According to LDA, Zr2Si (I4/mcm) has a density of states within about 0.2 eV of the Fermi energy of 0.501 states/eV per atom.
According to PBE+rVV10L, brucite (MgH₂O₂) (-1% uniaxial strain along [11-20]) has an energy relative to the unstrained structure of 0.495 meV/atom and a uniaxial tensile stress (negative in compression) of -1.509 GPa.
At the PBEsol level, ordered Ga₀.₅Al₀.₅P (P4̄m2) (-1% biaxial strain in the (001) plane) shows an atomic volume of 20 A^3/atom.
According to MACE-MPA-0 (machine-learned potential), rock-salt lanthanum monotelluride (-1.5% biaxial strain in the (111) plane) has a lowest q = 0 optical phonon frequency ν_opt (minus sign if imaginary) of 134.4 1/cm.
At the GFN1-xTB (tight binding) level, SiC (P3m1) shows a m_e* of 0.60 m_e. Experiment gives SiC (phase not stated) an electron mass of 0.6 m_e.
According to r2SCAN, Hf₂MoNbN₄ (I4̄m2) has a density of states within about 0.2 eV of the Fermi energy of 0.521 states/eV per atom.
At the WC level, AlAs (aluminium arsenide) (at 2 GPa) shows a calculated min. direct gap of 2.088 eV. Experiment gives AlAs (zincblende, F-43m) at ambient pressure a smallest direct gap of 3.03 eV (300 K, excitonic gap, photoluminescence).
At the PBE level, CaO (calcia) shows a Voigt-Reuss-Hill Poisson ratio ν_VRH of 0.215, a v_L (polycrystal) of 7.877 km/s, a transverse acoustic velocity v_T in polycrystalline form of 4.744 km/s and a Debye temperature from elastic constants of 646.6 K. In experiments on it, the Poisson's ratio is 0.21 (isotropic average of measured elastic constants), the longitudinal speed of sound is 8.155 km/s (rock salt, 298 K, Hill average of single-crystal constants, ultrasonic pulse), the transverse speed of sound is 4.92 km/s (rock salt, 298 K, Hill average of single-crystal constants, ultrasonic pulse) and the Debye temperature is 648 K (from elastic constants at 80-270 K).
At the vdW-DF level, MoRuN (P4/nmm) (on the lattice of TaRuN) shows a density of states within about 0.2 eV of the Fermi energy of 0.894 states/eV per atom.
At the PBEsol0 level, ordered Cd₀.₇₅Zn₀.₂₅S (P4̄m2) shows a calculated min. direct gap of 2.737 eV.
At the SevenNet-0 (machine-learned potential) level, CoCuAl₃ (P3m1) shows a lowest q = 0 optical phonon frequency ν_opt (minus sign if imaginary) of 121.0 1/cm.
At the PET-OMAD-S (machine-learned potential) level, rock-salt hafnium monocarbide (Fm3̄m) (at 12 GPa) shows a bulk elastic modulus of 276 GPa. As measured, HfC (Fm-3m) at ambient pressure has a bulk modulus of 242 GPa (room-temperature experiment of Brown et al. 1966).